Computed values

Cu2TeI3Br3 (P1)
functional: PET-OMat-S+D3(BJ) (machine-learned potential)
bulk modulus: 18 GPa

scandium aluminum chloride (ScAlCl<sub>6</sub>) (C2, no. 5)
functional: TASK
remark: doubtful
mean electron effective mass: 5.30 electron masses

Mo2RuNi (P4/mmm)
functional: hybrid DFT (HSE06)
volume: 13 Å³ per atom

tantalum copper arsenide (Ta<sub>2</sub>CuAs<sub>4</sub>) (P-4m2, no. 115)
functional: DFT-PBEsol
bulk modulus: 132 GPa

Ga<sub>2</sub>Al<sub>2</sub>SrBaO<sub>8</sub> (P-3, no. 147), +1% biaxial strain in the (0001) plane
functional: DFT (LDA)
mean electronic relative permittivity: 3.287
long-wavelength refractive index (mean over directions): 1.813
birefringence (extraordinary less ordinary index): -0.054

beryllium mercury zinc sulfide (Be<sub>2</sub>HgZnS<sub>4</sub>) (R3m, no. 160)
functional: DFT-PBEsol
lowest optical phonon at the zone centre (negative if imaginary): 32.61 cm⁻¹

SrSiO<sub>3</sub> (Pm-3m, no. 221)
functional: LC-ωPBE
calculated band gap: 10.5 eV

BeMgSn2Sb4 (I-42m)
functional: TASK
calculated smallest direct gap: 0.422 eV

AsSeCl (P3m1, no. 156)
functional: rev-vdW-DF2
lowest optical phonon at the zone centre (negative if imaginary): 106.5 cm⁻¹
mean lattice thermal conductivity at 300 K: 3.753 W/(m K)
lattice thermal conductivity across the c axis at 300 K: 5.004 W/(m K)
mean lattice thermal conductivity at 300 K with a single isotope of each element: 3.788 W/(m K)

Ruddlesden–Popper Ta<sub>2</sub>SrK<sub>2</sub>O<sub>7</sub>, at 3 GPa
functional: DFT-PBEsol
remark: without LO-TO splitting
highest zone-center phonon frequency: 809 cm⁻¹

zirconium cobalt phosphide (ZrCo<sub>2</sub>P<sub>2</sub>) (P-3m1, no. 164), +2% uniaxial strain along [11-20]
functional: hybrid DFT (HSE06)
lowest optical phonon at the zone centre (negative if imaginary): 175.1 cm⁻¹

cubic FeBaO<sub>3</sub> (Pm-3m, no. 221)
functional: PET-OMat-S (machine-learned potential)
volume: 13 Å³ per atom
measured: FeBaO3 (R3m): volume = 13.08 Å³/atom (293 K, diffraction)

barium gold gallium germanide (BaAuGaGe<sub>2</sub>) (I-4m2, no. 119)
functional: DFT-PBEsol
remark: without LO-TO splitting
highest zone-center phonon frequency: 199 cm⁻¹

copper indium gallium oxide (Cu<sub>2</sub>InGaO<sub>4</sub>) (C2/m, no. 12)
functional: PET-OMAD-S (machine-learned potential)
bulk modulus: 144 GPa

L12 SnNi<sub>3</sub> (Pm-3m, no. 221), +3% biaxial strain in the (001) plane
functional: HSE12
volume: 13 Å³ per atom
measured: unstrained SnNi3 (Pm-3m): volume = 13.03 Å³/atom (diffraction)

indium oxide (In<sub>2</sub>O<sub>3</sub>) (R3m, no. 160)
functional: hybrid DFT (HSE06)
calculated smallest direct gap: 2.444 eV
measured: In2O3 (cubic, Ia-3): band gap = 2.8 eV (direct)

AgCu2Ga (P-6m2)
functional: DFT (r2SCAN)
density: 9.028 g/cm³
mean distance to the nearest neighbour: 2.603 Å
lattice constant a: 2.767 Å
lattice constant c: 8.452 Å
mean distance from the Ga site to its 12 nearest neighbours: 2.662 Å

Ti-Cu-Al compound TiCu<sub>4</sub>Al (Cmmm, no. 65)
functional: EAM (force field)
remark: without LO-TO splitting
highest zone-center phonon frequency: 284 cm⁻¹

W-Ni compound WNi<sub>2</sub> (Immm, no. 71)
functional: DFT (r2SCAN)
remark: without LO-TO splitting
highest zone-center phonon frequency: 268 cm⁻¹

Pt-Ga compound Pt<sub>8</sub>Ga (I4/mmm, no. 139)
functional: PET-OMat-S (machine-learned potential)
remark: without LO-TO splitting
highest zone-center phonon frequency: 168 cm⁻¹

FeSi-type RuSi
functional: DFT (r2SCAN)
calculated smallest direct gap: 0.404 eV
measured: band gap = 0.31 eV (activated resistivity)

BaGa3Si (I4mm)
functional: DFT-PBEsol
volume: 21 Å³ per atom

Hf-Ti-Nb compound HfTiNb<sub>8</sub> (Cmmm, no. 65), +1.5% biaxial strain in the (010) plane
functional: DFT-PBEsol
density of states within about 0.2 eV of the Fermi level: 1.535 states/eV per atom
mean in-plane stress, positive in tension: 1.461 GPa

SnPbSSe (P2/m, no. 10)
functional: DFT (LDA)
lowest optical phonon at the zone centre (negative if imaginary): -51.78 cm⁻¹

Pd-Sn compound Pd<sub>5</sub>Sn (C2/m, no. 12)
functional: OFR2
density of states within about 0.2 eV of the Fermi level: 0.709 states/eV per atom

vanadium gallium fluoride (VGaF<sub>6</sub>) (R-3, no. 148), +2.25% biaxial strain in the (0001) plane
functional: hybrid DFT (HSE06)
remark: doubtful: two programs disagree under PBEsol
lattice constant c: 13.10 Å
mean distance to the nearest neighbour: 1.899 Å
shortest distance from F to its first shell of neighbours: 1.893 Å

scandium carbide (Sc<sub>3</sub>C<sub>2</sub>) (P-3m1, no. 164)
functional: DFT (r2SCAN)
formation energy: -0.7 eV per atom

ZnBe<sub>2</sub>SSe<sub>2</sub> (Cmc2<sub>1</sub>, no. 36)
functional: DFT-PBEsol
lowest optical phonon at the zone centre (negative if imaginary): 80.06 cm⁻¹
mean electronic relative permittivity: 6.225
long-wavelength refractive index (mean over directions): 2.495

ZnFeSe2 (P-4m2)
functional: sX-LDA
remark: not the ground state
net magnetic moment: 1.0 μB per atom

Sr<sub>4</sub>SSe<sub>3</sub> (P4/mmm, no. 123)
functional: HSEsol
calculated band gap: 3.0 eV

Rh-Pt-Al compound Rh<sub>3</sub>PtAl<sub>4</sub> (Pmmm, no. 47), at 1.5 GPa
functional: r2SCAN+D3(BJ)+SOC
volume: 13 Å³ per atom

Mo-Ru-Ni compound MoRuNi<sub>2</sub> (I4/mmm, no. 139)
functional: HISS
density of states within about 0.2 eV of the Fermi level: 0.756 states/eV per atom
mean Fermi velocity: 4.247 10⁵ m/s